Computed values

Ag (Im-3m), at 7.5 GPa | PBEsol | volume: 15.9 Å³/atom; vs observed: Ag (Fm-3m) at ambient pressure: volume 17.05 Å³/atom (293 K, diffraction)
C6H9N3S2 (P21), -1.5% equibiaxial strain in (001) | HSE06+D3(BJ) (remark: doubtful: the cell isn't fully relaxed) | volume: 11.4 Å³/atom
Cd2Pb2Se5Sn (R-3m), R-3m ordering, 25% unlike pairs | PBEsol | volume: 25.5 Å³/atom
HgCdSTe (R3m) | Stillinger-Weber (force field) | volume: 29.1 Å³/atom
ScAg5As (P4/mmm), +2% biaxial strain in the (001) plane | r²SCAN+SOC | volume: 19.5 Å³/atom
Ag3Cl2NbP2 (Fmm2) | r²SCAN+rVV10 | volume: 20.8 Å³/atom
Ni5RuSi6 (Pmm2) | WC | volume: 11.7 Å³/atom
PtS8Sn2Zr (C2/m) | PET-OMAD-S (machine-learned potential) | volume: 22.1 Å³/atom
CuLaPdZn (R3m), -0.5% equibiaxial strain in (0001) | r²SCAN+rVV10 | volume: 19.6 Å³/atom
CoFe2 (P-3m1), -1.2% equibiaxial strain in (0001) | PBEsol | volume: 10.8 Å³/atom
Ni3AgSn2Sb (Cm), at 12 GPa | PBEsol | volume: 15.5 Å³/atom
Cd4ZnSe5 (I-4) | SevenNet-l3i5+D3(BJ) (machine-learned potential) | volume: 27.4 Å³/atom
H6HgMn (C2/m) | SCAN+rVV10 | volume: 10.0 Å³/atom
CuIr3Zn4 (Fmmm) | SevenNet-0 (machine-learned potential) | volume: 13.9 Å³/atom
NbCu2CoAl2 (Pmma), +2% uniaxial strain along [010] | LDA | volume: 12.6 Å³/atom
α-cristobalite GeO2 (P41212) | HSE06 | volume: 15.6 Å³/atom; vs observed: GeO2 (P42/mnm): volume 9.23 Å³/atom (diffraction)
AuCsSe2Zn (Cmme) | MACE-MPA-0 (machine-learned potential) | volume: 31.4 Å³/atom
Co6CuPd (Pmm2) | PBEsol | volume: 11.1 Å³/atom
MgPtRhSc (P4/nmm) | MACE-MPA-0 (machine-learned potential) | volume: 16.2 Å³/atom
Ga3AlSe3S (P3m1), at 4.5 GPa | r²SCAN+D3(BJ) | volume: 21.5 Å³/atom
AuIr3Y4 (P4/mmm), +2% uniaxial deformation along [100] | r2SCAN | volume: 20.8 Å³/atom
Hg2S4TeZn3 (Imm2) | r2SCAN | volume: 23.6 Å³/atom
C38H40Cl6N6O2S2 (P-1) | rVV10 | volume: 10.6 Å³/atom; vs observed: volume 11.05 Å³/atom (173 K, diffraction)
C2Ge3Si3Zr2 (R3m) | PBEsol | volume: 17.5 Å³/atom